Computed values

[r2SCANh] Cs2PdSe8 (cesium palladium selenide) (I41/acd), structure from r2SCAN with the rVV10 vdW correction: computed band gap = 2.0 eV
[vdW-DF-cx] LuCo3B2 (lutetium cobalt boride) (P6/mmm): site-resolved spin magnetic moment of Co = 0.00 μB
[B3LYP] zincochromite (zinc chromite), lattice parameters and atomic positions from r2SCAN+U: computed smallest valence-to-conduction band separation at the same k-point = 4.73 eV
[PBE0] zinc blende gallium nitride (F-43m): computed smallest valence-to-conduction band separation at the same k-point = 3.69 eV [experiment: band gap 3.3 eV (zincblende, low temperature)]
[r2SCANh] alpha-Bi2O2(SeO3) (Aem2): formation enthalpy = -1.2 eV/atom [experiment: formation enthalpy -902.5 kJ/mol (298.15 K, determinations scatter widely, none recommended, solution calorimetry)]
[PBE0] MgFe2O4 (Imma): formation enthalpy = -2.1 eV/atom [experiment: MgFe2O4 (Fd-3m): formation enthalpy -349.9 kcal/mol (298 K)]
[RPBE] rhombohedral bismuth telluride (R-3m) (remark: it relaxed far from the starting structure; the highest polar mode's): TO phonon frequency at Γ = 133 cm⁻¹
[DFT-HSE06] tetragonal bismuth oxyiodide (remark: it relaxed far from the starting structure): lattice parameter a = 3.982 Å, cell length c = 11.089 Å [experiment: a = 3.985, c = 9.129 Å (PbFCl type)]
[DFT-PBE] BaSn5 (P6/mmm): lattice parameter a = 5.439 Å, cell length c = 7.212 Å [experiment: a = 5.37, c = 7.097 Å (hexagonal, single crystal, 300 K, single-crystal X-ray diffraction)]
[RPBE] alpha-aluminum oxyhydroxide: formation enthalpy = -2.1 eV/atom [experiment: formation enthalpy -1000 kJ/mol (evaluated fit to measured solubilities and phase equilibria)]
[vdW-DF-cx] YbVO4 (I41/amd): formation enthalpy = -2.8 eV/atom
[DFT-PBEsol] hcp gadolinium (P63/mmc): polycrystalline shear modulus G = 24.0 GPa, isotropic Young's modulus = 59.5 GPa, isotropic Poisson's ratio = 0.237, elastic stiffness coefficient c11 = 74.3 GPa, elastic stiffness coefficient c12 = 25.2 GPa, elastic stiffness coefficient c13 = 16.3 GPa [experiment: shear modulus 22.77 GPa, Young's modulus 54.8 GPa (α (hcp), 300 K), Poisson's ratio 0.259 (α, 298 K), C11 67.8 GPa (single crystal), C12 24.99 GPa (hexagonal, single crystal, 298 K), C13 20.7 GPa (single crystal)]
[r2SCANh] Tl (P63/mmc): lattice parameter a = 3.547 Å, cell length c = 5.473 Å [experiment: a = 3.457, c = 5.525 Å (hcp, 291 K)]
[DFT-r2SCAN] zinc blende cadmium telluride (F-43m): highest Γ-point phonon frequency including LO-TO splitting = 162 cm⁻¹, wavenumber of the LO mode at the zone centre = 162 cm⁻¹ [experiment: zone-centre LO phonon 168 cm⁻¹ (zincblende, 300 K, FIR reflectivity and Raman)]
[SCAN] UB4 (uranium tetraboride) (P4/mbm): formation enthalpy = -0.4 eV/atom [experiment: formation enthalpy -245.6 kJ/mol (tetragonal, 298 K)]
[r2SCAN+D3] Sc5Ge3 (scandium germanide) (P63/mcm): mean atomic volume = 20 Å³/atom